DFT results

When CdIn4Sb4Se [R3m] is calculated with r2SCAN+rVV10 (remark: without LO-TO splitting), the highest optical phonon frequency at Γ is 205 1/cm.
When GeNF [Cmc21] is calculated with r2SCAN+rVV10 (remark: without LO-TO splitting), the highest optical phonon frequency at Γ is 899 1/cm.
When zinc blende boron phosphide is calculated with r²SCAN (remark: without LO-TO splitting), the highest optical phonon frequency at Γ is 819 1/cm. Experiment gives BP (F-43m) a highest zone-centre phonon of 794 cm⁻¹ (zinc blende, 300 K, Raman scattering).
We ran r²SCAN on anti-Ruddlesden-Popper Ca4P2O (remark: without LO-TO splitting) and found that its highest optical phonon frequency at Γ is 461 1/cm.
We ran r²SCAN on monoclinic Ca5N2Se2 [C2/m] (remark: without LO-TO splitting) and found that its highest optical phonon frequency at Γ is 413 1/cm.
We ran r2SCAN+U on spinel zinc ferrite [Fd-3m] (remark: without LO-TO splitting) and found that its highest optical phonon frequency at Γ is 663 1/cm. In experiments on it, the highest zone-centre phonon is 647 cm⁻¹ (spinel, 300 K, Raman spectroscopy).
We ran r2SCAN+U on hexagonal Ce3BeCrS7 [P6_3] (remark: without LO-TO splitting) and found that its highest optical phonon frequency at Γ is 524 1/cm.
We ran r²SCAN on orthorhombic BaAg2TiO4 [I222] (remark: without LO-TO splitting) and found that its highest optical phonon frequency at Γ is 698 1/cm.